Simulation summary

Calculations on V5Mo7 [C2/m] with PET-OMAD-S (machine-learned potential) yield a volume of 14.3 Å³ per atom.
Calculations on CdZn₃S₃Se [Cm] with PET-OMat-S (machine-learned potential) yield a bulk modulus of 60 GPa.
Calculations on N substituting for S (site 4 of 8) in Ta2WSnS8 [P1] (1 in 16) with optB88-vdW (remark: doubtful: it includes the strain energy of another functional's geometry) yield a substitution energy of 0.80 eV.
With HSE, we obtain for CdZnSSe [Pm] a calculated widest gap near the Fermi level of 1.825 eV and a calculated gap between filled and empty levels of 1.825 eV. Experimentally, Cd0.5Zn0.5S0.5Se0.5 (wurtzite, P63mc) has a band gap of 2.45 eV (film, 300 K, optical transmission).
Calculations on V₂Fe(11-20) surface [P-3m1] (8.1 Å thick) with DFT-LDA (remark: doubtful: it includes the strain energy of another functional's geometry) yield a surface energy of 3.26 J/m².
With GGA-PBEsol, we obtain for Eu₂Zn₄SiGe₃ [Amm2] a density of states within about 0.4 eV of the Fermi level of 0.785 states/eV per atom, a spin polarisation near the Fermi level of 60.83 %, a highest zone-centre vibration of the computed cell of 349.7 cm⁻¹ and a largest spin moment on one atom of 6.796 μB.
Calculations on a neutral O vacancy (site 2 of 2) in La2NiGaO6 [C2/m] (40-atom cell) with GGA-PBEsol (remark: doubtful) yield a net spin moment of the cell of 4 μB.
With HSE, we obtain for Au substituting for Zn in Ba2ZnO3 [C2/c] (1 in 4) (remark: doubtful: it includes the strain energy of another functional's geometry) a substitution energy of 3.94 eV.
With optB86b-vdW, we obtain for Ta2RuNiSi2 [R3m] a hole mass (harmonic mean over directions) of 0.618 m_e.
With HISS, we obtain for a neutral V_Ir center in CaNb₂Ir₂ [I4/mmm] (cell size N_atoms = 25) a density of states within about 0.4 eV of the Fermi level of 0.397 states/eV per atom.
Calculations on the (11-20) surface of BaMnPtO6 [P312] (10.2 Å film) with r²SCAN yield a largest spin moment on one atom of 2.484 μB.
Calculations on Rb₂Cu₂ZrS₄(0 1 0) surface [C2/m] (3.8 Å thick) with DFT-LDA yield an electron affinity of 2.25 eV.
With HSE, we obtain for RbLi₂SbBr₆ [R-3] a calculated smallest direct gap of 3.765 eV and a hole mass (harmonic mean over directions) of 2.718 m_e.
With PBEsol+DMFT, we obtain for CoNi₂(0 0 1) surface [I4₁/amd] (5.2 Å thick) a largest lasting moment of a d shell in the paramagnet of 1.811 μB and a largest instantaneous moment of a d shell of 1.933 μB.
With r²SCAN, we obtain for Ti₂Te₃(0 1 0) surface [C2/m] (7.5 Å thick) an electron affinity of 4.36 eV.
With HISS, we obtain for Hg₂PoTe [P4/mmm] a bulk modulus of 56 GPa.
Calculations on Co₂Si₃(0001) surface [P-3m1] (18.5 Å thick) with GGA-PBEsol yield a density of states within about 0.2 eV of the Fermi level of 0.375 states/eV per atom, a spin polarisation near the Fermi level of 17.95 % and a largest spin moment on one atom of 0.376 μB.
With PET-MAD-S 1.6 (machine-learned potential), we obtain for Li₂BaCd₂Ge₂ [R-3m] an elastic constant C44 of 24.66 GPa, a Poisson's ratio (Hill average) of 0.178, a longitudinal speed of sound in a polycrystal of 3.880 km/s, a transverse speed of sound in a polycrystal of 2.429 km/s and an elastic Debye temperature of 279.7 K.
With HSE, we obtain for Ir₃RhP₈ [P1] a volume of 15.0 Å³ per atom.
Calculations on Au₃Ag₂In₂(1 0 0) surface [C2/m] (11.8 Å thick) with r²SCAN (remark: doubtful: it includes the strain energy of another functional's geometry) yield a surface energy of 0.65 J/m².
With GGA-PBEsol, we obtain for a neutral V_Pt center in Pt₂NiGa [P4/mmm] (cell size N_atoms = 32) a density of states within about 0.4 eV of the Fermi level of 0.874 states/eV per atom.
With r2SCAN+D3(BJ), we obtain for a Ge_Bi center (3-fold site) in HP-Bi₂O₃ (1/16 substitution) a net spin moment of the cell of 1 μB and a largest spin moment on one atom of 0.138 μB.
Calculations on a neutral Siᵢ center in Hf₄SiN₃ [P6₃/mmc] (cell size N_atoms = 48) with v2-sregTM yield a density of states within about 0.4 eV of the Fermi level of 0.363 states/eV per atom.
Calculations on CsBiSTe(11-20) surface [R3m] (13.0 Å thick) with DFT-LDA yield an electron affinity of 2.70 eV.
Calculations on Cd₂OSe(1 1 0) surface [Cmc2₁] (3.6 Å thick) with HSE (remark: doubtful: it includes the strain energy of another functional's geometry) yield a surface energy of 0.21 J/m².
With r2SCAN+SOC, we obtain for Ga2B5N6P [R3m] a density of states within about 0.4 eV of the Fermi level of 0.032 states/eV per atom.
Calculations on PbCd₂ZnSe₄ [Cm] with r2SCAN+SOC yield a hole mass (harmonic mean over directions) of 0.394 m_e.
With HISS, we obtain for Nb₂WMo₄(1 0 0) surface [Fmm2] (6.3 Å thick) a work function of 3.61 eV.
Calculations on Ru₆Pt [C2/m] with GGA-PBEsol yield a lowest optical phonon at the zone centre (negative if imaginary) of 114.1 cm⁻¹.
With GGA-PBEsol, we obtain for a neutral C interstitial in CoPtNi3Al3 [Pm] (24-atom cell, from the pure elements) a formation energy of 1.60 eV.
Calculations on a neutral S vacancy in La2OS2 [Ibam] (30-atom cell) with HSE (remark: doubtful: the moment doesn't fit the electron count, so bands are partly filled on this k-mesh) yield a calculated widest gap near the Fermi level of 1.914 eV, a calculated gap between filled and empty levels of 0.000 eV, a net spin moment of the cell of 1.5 μB and a largest spin moment on one atom of 0.044 μB.
With r2SCAN+D3(BJ)-ATM, we obtain for a neutral Ir_Rh center in MgIrRhAl [F-43m] (32-atom host supercell, chemical potentials taken from the elemental phases) (remark: doubtful: it includes the strain energy of another functional's geometry) a formation energy of 0.27 eV.